Calculated properties

1. CrB-type titanium monoboride(100) slab, 6.5 Å thick film: hybrid DFT (HSE06) (remark: doubtful: it includes the strain energy of another functional's geometry) γ$_{surf}$ 3.6 J m⁻²
2. CsNa$_{2}$F$_{3}$ (Immm, orthorhombic), O replacing F (6-fold site), 1 in every 15 substituted: DFT (PBEsol) theoretical widest gap in the density of states around E$_{F}$ 3.549 eV, theoretical energy separation between the highest filled and lowest empty states 0.563 eV
3. RhPCl$_{2}$, nanosheet: DFT (r2SCAN) (remark: doubtful) IP 7.4 eV
4. In5Ga2P3Sb4 (Cm): optB88-vdW theoretical energy separation between the highest filled and lowest empty states 0.000 eV
5. TaSn2S4Se2 (P-3m1), Pb substituting for Sn, 1 in 8: r²SCAN+D3(BJ) lattice constant a 3.630 Å, lattice constant c 18.12 Å, average bond length at the dopant site (6 nearest neighbors) 2.689 Å, atomic volume change ΔΩ/Ω$_{0}$ 0.631 %
6. Ti$_{2}$WMoSe$_{8}$ (Imm2, orthorhombic): GFN1-xTB (tight binding) (remark: doubtful: it relaxed to a cell whose proportions differ from the given one's by over 8%) D(E) averaged from about 0.4 eV below to about 0.4 eV above E$_{F}$ 0.629 states/eV per atom
7. scandium(III) telluride (R$\bar{3}$, rhombohedral): WC single-crystal elastic constant C44 31.09 GPa, Poisson's ratio ν$_{H}$ in the Hill approximation 0.222, polycrystalline longitudinal sound velocity 3.717 km s⁻¹, isotropic aggregate V$_{S}$ 2.222 km s⁻¹, Θ$_{D}$ (elastic) 238.1 K
8. Pb$_{8}$SSe$_{7}$ (Pmmm, orthorhombic), neutral Pb vacancy (site 2 of 4), 32-atom simulation cell, with respect to the elemental phases: hybrid DFT (HSE06) (remark: doubtful: it includes the strain energy of another functional's geometry) formation energy 2.8 eV
9. YSc$_{2}$S$_{3}$(11$\bar{2}$0) slab (P$\bar{3}$m1, trigonal), 5.6 Å thick film: DFT (LDA) D(E) averaged from about 0.2 eV below to about 0.2 eV above E$_{F}$ 0.653 states/eV per atom
10. alpha-diniobium carbide (Pnma, orthorhombic), Mn replacing Nb (site 2 of 2), 1 in every 16 substituted: HISS D(E) averaged from about 0.4 eV below to about 0.4 eV above E$_{F}$ 0.258 states/eV per atom, spin polarization ratio near the Fermi energy 7.02 %, M$_{tot}$ per cell 2.495 Bohr magnetons, maximum spin magnetic moment on a single atom 3.474 Bohr magnetons
11. skutterudite YRu$_{4}$P$_{12}$: SevenNet-l3i5 (machine-learned potential) incompressibility 165 GPa [observed: bulk modulus 183 GPa (powder, high-pressure synchrotron X-ray diffraction)]
12. copper carbodiimide (Cmcm, orthorhombic), nanosheet, 2 ML: rMS-RPBEl (remark: doubtful) D(E) averaged from about 0.4 eV below to about 0.4 eV above E$_{F}$ 0.201 states/eV per atom
13. Ti$_{2}$WMn$_{3}$ (P4/mmm, tetragonal), neutral W-on-Mn antisite defect (8-fold site), 24-atom simulation cell, with respect to the elemental phases: DFT (r2SCAN) formation energy 1.0 eV
14. niobium diselenide (P6$_{3}$/mmc, hexagonal), Lu replacing Nb (site 2 of 2), 1 in every 12 substituted: r²SCAN+D3(BJ)-ATM substitutional energy -0.7 eV
15. SrAuP(100) slab (I4$_{1}$md, tetragonal), 6.4 Å thick film: DFT (r2SCAN) theoretical band gap 0.0 eV
16. SrAuAs(11$\bar{2}$0) slab (P6$_{3}$/mmc, hexagonal), 4.5 Å thick film: DFT (PBEsol) CBM depth below vacuum 3.1 eV